tantalum oxytribromide [#39] was studied in HSE06+D3 (remark: doubtful: the result may have an error that comes from the set-up or the analysis), where its electron effective mass equals 1.65 m_e.
CH4N2Se [#18] (under an applied pressure of 1 GPa) was studied in r2SCAN+D3(BJ) (remark: doubtful), where its hole mass (harmonic mean over directions) equals 1.085 m_e.
TiZrSiGe [#47] was studied in r2SCAN meta-GGA, where its density of states within about 0.2 eV of the Fermi level equals 0.471 states/eV per atom and its mean Fermi velocity equals 3.921 10⁵ m/s.
Bi2Ca2Sr2Se [#139] was studied in DFT (PBEsol), where its onset of strong absorption (10 per μm) equals 1.272 eV, its reflectance at 589 nm equals 43.98 %, its refractive index at 589 nm equals 4.045, its extinction coefficient at 589 nm equals 1.853, its refractive index at 193 nm equals 0.971 and its extinction coefficient at 193 nm equals 1.324.
Within DFT (PBEsol), Cu7Ag2 [#162] is found to have a volume of 13 Å³/atom.
When unstrained CoMnSi (Pnma) is measured, the ordered moment is 2.6 μB (for Mn, 4.2 K, neutron diffraction). TiNiSi-type CoMnSi (ε_biax = +2% in the (001) plane) was studied in MS1, where its density of states within about 0.4 eV of the Fermi level equals 0.376 states/eV per atom, its spin polarisation near the Fermi level equals -30.03 % and its largest spin moment on one atom equals 3.255 μB.
Within HISS, Nb3ScYC4 [#8] (ε_biax = -2.4% in the (001) plane) is found to have a computed band gap of 0.0 eV.
When Zn0.75Mg0.25S (alloy, P63mc) is measured, the band gap is 3.95 eV (film, 300 K, optical transmission). Within evGW0@r2SCAN, Zn3MgS4 [#160] is found to have a computed band gap of 3.9 eV.